{"compound": "Sn₂Si₃Ge₅", "space_group": "I4̄m2, tetragonal", "method": "PBEsol", "theoretical energy of the lowest unoccupied state relative to the highest occupied state [eV]": 0.000}
{"compound": "BiSbSTe₂", "space_group": "R3m, rhombohedral", "method": "PBE+D3(BJ)", "V/N [A^3/atom]": 29}
{"compound": "BiNbPb₄Sc₂O₁₂", "space_group": "Pmm2, orthorhombic", "method": "SevenNet-0 (machine-learned potential)", "highest Γ-point phonon frequency of the simulation cell [cm⁻¹]": 748.6}
{"compound": "CrTiN₂ (110)", "space_group": "P4/mmm, tetragonal", "system": "4.2 Å slab", "method": "PBEsol", "work function φ [eV]": 3.4}
{"compound": "Ge₉Si", "space_group": "I4̄m2, tetragonal", "system": "aluminum replacing germanium (AlGe) (site 2 of 5), substitution level 1/27", "method": "optB88-vdW", "remark": "doubtful: it includes the strain energy of another functional's geometry", "energy of substitution [eV]": 0.0}
{"compound": "Zr₃HfC₄", "space_group": "Cmmm, orthorhombic", "system": "titanium replacing hafnium (TiHf), -2.4% biaxial strain in the (110) plane, 1/4 doping", "method": "PBEsol", "DOS near EF (about ±0.4 eV) [states/eV per atom]": 0.152}
{"compound": "rhombohedral AlBiO₃", "space_group": "R3c, rhombohedral", "system": "neutral aluminum vacancy (VAl), cell size N_atoms = 40", "method": "PBEsol", "theoretical largest energy gap near the Fermi level [eV]": 2.569, "theoretical energy of the lowest unoccupied state relative to the highest occupied state [eV]": 0.000}
{"compound": "Pb₅S₄Se (110)", "space_group": "I4/mmm, tetragonal", "system": "11.8 Å slab", "method": "r²SCAN", "ionization potential (IP) [eV]": 4.4}
{"compound": "Bi2Sb2Se3Te3", "space_group": "Pm", "system": "sheet, 2 layers", "method": "HSEsol", "remark": "doubtful", "CBM depth below vacuum [eV]": 5.0}
{"compound": "ZnSr₂N₂", "space_group": "Fmmm, orthorhombic", "expt.": "ZnSr2N2 (I4/mmm): volume 19.24 Å³/atom (diffraction)", "method": "SevenNet-l3i5 (machine-learned potential)", "V/N [A^3/atom]": 19}
{"compound": "AlCr₃O₄Cl₄", "system": "neutral oxygen vacancy (VO) (next to 4 Cr) in a sheet, 24 atoms per supercell, pure elements as reference", "method": "PBE", "remark": "doubtful: it includes the strain energy of another functional's geometry", "formation energy E_f [eV]": 4.6}
{"compound": "CrMoW₂N₄", "space_group": "P3̄m1, trigonal", "system": "neutral tungsten vacancy (VW), cell size N_atoms = 32", "method": "r²SCAN", "DOS near EF (about ±0.4 eV) [states/eV per atom]": 0.384, "spin polarisation near the Fermi level [%]": 10.33, "net μ_spin per cell [μ_B]": 7.624, "largest single-site spin moment (m_max) [μ_B]": 2.720}